Formula  Symmetry  Case  Method  Average volume per atom [Å3/atom]  experiment
SrO₂  C2/c  -  GGA-PBEsol  15  SrO2 (I4/mmm): volume 13.76 Å³/atom (diffraction)
FePd₃Pt₅  Imm2  in the ferromagnetic phase  r²SCAN  15  -